At the RPBE level, a tetragonal Ge2 Pr1 Rh2(001) slab (space group I4/mmm) shows an adsorption energy of O by RPBE of -0.89 eV, an adsorption energy of N by RPBE of -0.17 eV and an adsorption energy of N less that of O by RPBE of 0.719 eV.
At the DFT-PBEsol level, NiAs-type titanium monoantimonide shows a shear modulus of 48 GPa and a Young's modulus of 124 GPa.
According to DFT-r2SCAN, monoclinic Cr1 Ni2 Se4 (space group C2/m) has a density of 6.39 g/cm³, an energy above competing phases of 56 meV/atom, a cohesive energy of 3.75 eV/atom and a states at Fermi level of 0.39 per eV per atom.
According to r2SCANh, triclinic Al1 Ir6 O36 Sc17 (space group P1) has a formation energy of -3.04 eV per atom.
According to DFT-r2SCAN, rhombohedral F48 Hf1 In7 Sc8 (space group R-3) (remark: the magnetic order is undecided) has a net magnetic moment of 0.02 μB per atom.
At the HSE06 with spin-orbit coupling where it matters, averaged at 300 K, over all directions level, cubic ordered In0.75Al0.25P (space group P-43m) shows a mean hole mass in HSE06 of 0.68 mₑ.
At the a search for hops corrected in HSE06 (with a learned potential, which alone relaxed some or all structures) level, double perovskite barium nickel tungstate (ion: O, by: vacancy, directions: 3) (remark: here with no correction for the supercell's size) shows a migration barrier for O by vacancies in all three directions, by HSE06 of 1.57 eV.
At the r2SCAN+rVV10 level, TaSbO4 (space group Pbcn) shows a net magnetic moment of 0.00 μB per atom.
According to DFT-r2SCAN, B19 MoRh has a volume of 14.5 Å³ per atom.
According to r2SCAN+rVV10, the (001) surface of Ag2HgSe2 (space group P21/c) (remark: perhaps lowered by a distortion) has a surface energy of 0.42 J/m².
At the DFT-r2SCAN level, neutral V_Se in tetragonal Sc5 Se4 Si1 (space group I4/m) (Se-rich) shows a formation energy of 4.32 eV.
According to band alignment in G0W0 (on r2SCAN's bands), the (110) surface of Mg2ZnO3 (space group Cmc21) (atoms: as cut) has an ionisation energy by G0W0 of 7.38 eV and an electron affinity by G0W0 of 2.03 eV.
Experimentally, GaS (3-layer polytype, R-3m) has a band gap of 2.55 eV (film, room-temperature photoluminescence). According to DFT-HSE06, GaS (space group R-3m) has a calculated least direct gap of 2.40 eV.
At the DFT-r2SCAN level, an orthorhombic Cu5 La2 Pd5(112) slab (space group Pmmm) shows a work function of 3.77 eV.
At the RPBE level, an orthorhombic Ni3 Zr2(101) slab (space group Fdd2) shows an adsorption energy of H by RPBE of -0.66 eV, an adsorption energy of S by RPBE of -2.88 eV and an adsorption energy of H less that of S by RPBE of 2.23 eV.
At the DFT-r2SCAN level, Ca2Co12Si7 (space group P-6) shows a density of 6.27 g/cm³, an energy above competing phases of 48 meV/atom, a cohesive energy of 4.81 eV/atom and a states at Fermi level of 0.39 per eV per atom.